Compound, Symmetry, Case, Method, Remark, Calculated energy gap [eV], expt.
orthorhombic La4Se3O4, Amm2, "-2.4% biaxial strain in (010), no Poisson relaxation", AM05, -, 1.07, "unstrained La4Se3O4 (Amm2): band gap = 1.9 eV (powder, diffuse reflectance)"
orthorhombic Cu2RuW, Amm2, -, HSE03+SOC, -, 0.00, -
rhombohedral AlGa2InAs4, R3m, -, GGA-PBEsol, doubtful: the gap is so narrow that the bands may be crossed or inverted, 0.02, -
Zr3S3Se2Te, Cm, +0.75% biaxial strain in the (001) plane, vdW-DF-cx, doubtful: the gap is so narrow that the bands may be crossed or inverted, 0.06, -
Sn3GeTe4, P3m1, -, vdW-DF3-opt2, -, 0.00, -
Ca2IrRhN2, Pmmm, -, HSE03+SOC, -, 0.00, -
orthorhombic SnBaLi2Te2Se2, Fmm2, in the Li2SrSnTe2Se2 lattice, HSE, -, 1.74, -
cubic NiBa2SeO6, Fm-3m, -, HSE, not the ground state; doubtful, 2.11, -
triclinic ordered Mo0.5W0.5O3, P-1, -, DFT-LDA, -, 1.60, -
monoclinic Pb2CuAs3, Cc, -1.5% equibiaxial strain in (010), DFT-LDA, -, 0.00, -
CuAg, Fd-3m, -, HSE, -, 0.00, -
rhombohedral InY3S6, R3, -, MS1, -, 2.40, -